[HSE06 hybrid DFT] Sn5PbSe6 (C2/m): volume = 27.4 Å³/atom
[r2SCAN meta-GGA] ZrFe3Co2 (Imm2): volume = 13.2 Å³/atom
[r2SCAN meta-GGA] SnSi7 (R3), +3% biaxial strain in the (0001) plane: volume = 20.5 Å³/atom
[DFT (PBEsol)] Ti4GaGeN2 (P-6m2): volume = 12.6 Å³/atom
[HSE06 hybrid DFT] Al2InAsSb2 (Cm): volume = 29.0 Å³/atom
[WC] HfSiC2 (P63mc): volume = 13.1 Å³/atom
[WC] NbO (Pm-3m), +0.5% uniaxial strain along [111]: volume = 12.4 Å³/atom [experimental value: unstrained NbO (Pm-3m): volume = 12.44 Å³/atom (diffraction)]
[r2SCAN meta-GGA] CoFe2 (I4/mmm), at a pressure of 8 GPa: volume = 11.1 Å³/atom
[DFT-LDA] antifluorite Mg2Ge (Fm-3m): volume = 20.7 Å³/atom
[HSE06 hybrid DFT] ordered MgAl0.5Ga1.5O4 (R-3m): volume = 10.1 Å³/atom
[DFT (PBEsol)] LaTi3 (P-6m2): volume = 19.9 Å³/atom
[DFT (PBEsol)] AuTi4AsC2 (P-6m2): volume = 13.2 Å³/atom
[HSE06 hybrid DFT] damiaoite (In2Pt), (111) biaxial strain, ε = +2.4%: volume = 22.4 Å³/atom [experimental value: unstrained In2Pt (Fm-3m): volume = 21.48 Å³/atom (diffraction)]
[r2SCAN+rVV10] Al2NiCo5 (I4/mmm): volume = 11.2 Å³/atom
[PET-OMat-S (machine-learned potential)] Ti2Ge (Fmmm): volume = 16.3 Å³/atom
[DFT (PBEsol)] ScRbO2 (P63/mmc): volume = 14.3 Å³/atom [experimental value: volume = 14.63 Å³/atom (diffraction)]